## PbGeO4 in Pmn21, V_Ge^0 center, 24 atoms per supercell
LDA results
total magnetization of the cell: 4.003 Bohr magnetons
largest local spin magnetic moment μ_spin: 0.711 Bohr magnetons

## CuAl2-type Ta2Ni in I4/mcm, (101)-oriented surface, 5.6 Å thick film
LDA results
γ_surf: 3.10 J m⁻²

## Al5PSb3As in Cm
revPBE+D3(BJ) results
computed E_gap: 0.89 eV

## KAgIn2Se2 in P-3m1
SevenNet-0 (machine-learned potential) results
volume: 27.3 Å³ per atom

## θ-Al2O3, V_O^0 center (site 1 of 3), O-rich limit, 30-atom supercell
PBE results
formation enthalpy: 6.45 eV

## Co in Fm-3m
PBE results
magnetic moment: 1.63 Bohr magnetons per atom
experiment: saturation moment per atom = 1.7 μB (close-packed cubic)

## TiAu4 in C2/m, Cu_Au center, 1 out of 24
PBEsol results
lattice parameter a: 9.088 angstrom
cell length b: 3.950 angstrom
c lattice constant: 6.442 angstrom
mean distance between the dopant and its 12 nearest neighbours: 2.813 angstrom
change in cell volume per atom: -0.951 %

## HfSnO4 in P21/m
MACE-MPA-0+D3(BJ) (machine-learned potential) results
ΔH_f: -2.78 eV atom⁻¹

## AgPb in Pm-3m
WC results
computed E_gap: 0.00 eV

## ZrO2 in P42/nmc, Nb_Zr center, doped with 25% niobium and biaxially strained by -0.5% in the (001) plane
PBE results
total magnetization of the cell: 1 Bohr magnetons
largest local spin magnetic moment μ_spin: 0.708 Bohr magnetons

## C in Fd-3m, (110) surface, 20.1 Å film, hydrogen-capped
PBE+D3(BJ) results
remark: doubtful
computed E_g^dir: 3.783 eV
experiment: bulk C (diamond, Fd-3m): smallest direct gap = 7.3 eV (298 K)

## HgSnNP in P3m1, Sn_i^0 center, 36-atom supercell, referenced to the pure elements
PBEsol results
remark: doubtful: it includes the strain energy of another functional's geometry
formation enthalpy: -0.46 eV

## Ga2AlAs3 in Cc
MS2 results
remark: doubtful: it includes the strain energy of another functional's geometry
ΔH_f: -0.42 eV atom⁻¹

## Ti3NbSi8 in Cm, Hf_Ti center (site 1 of 2), 1 out of 6
SCAN results
density of states N(E) averaged over approximately E_F ± 0.4 eV: 0.323 states/eV per atom

## TiTaAl6 in P4/mmm, W_Ta center, 1 out of 4
r²SCAN results
density of states N(E) averaged over approximately E_F ± 0.4 eV: 0.267 states/eV per atom

## Ta2NbC3 in Immm
LDA results
remark: doubtful: it includes the strain energy of another functional's geometry
ΔH_f: -0.66 eV atom⁻¹

## Ge2SiN4 in I-42d, V_Si^0 center, 28 atoms per supercell
PBE results
total magnetization of the cell: 4 Bohr magnetons
largest local spin magnetic moment μ_spin: 0.261 Bohr magnetons

## TiGeSi in Fdd2, (010)-oriented surface, 8.6 Å thick film
PET-MAD-S 1.6 (machine-learned potential) results
γ_surf: 1.73 J m⁻²

## CsKPbO3 in P21/m
SevenNet-0 (machine-learned potential) results
remark: doubtful: the cell and its end members may not have kept one structure
ΔH_mix relative to Cs2PbO3 (Cmcm) and K2PbO3 (Cmcm): -24.82 meV/atom

## La3SeS2 in Immm
PW91 results
density of states N(E) averaged over approximately E_F ± 0.4 eV: 0.584 states/eV per atom

## TiGeO4 in Cmmm
HSE06 results
computed E_gap: 2.91 eV

## orthorhombic GeS in Pnma
LDA results
computed E_g^dir: 1.099 eV
experiment: smallest direct gap = 1.7 eV (single crystal, 20 K, photoreflectance)

## MgZn2O3 in P21
r²SCAN results
lattice parameter a: 3.256 angstrom
cell length b: 5.189 angstrom
c lattice constant: 8.571 angstrom

## PbSnTe2 in R-3m, (11-20)-oriented surface, 4.5 Å thick film
WC results
remark: doubtful: it includes the strain energy of another functional's geometry
γ_surf: 0.31 J m⁻²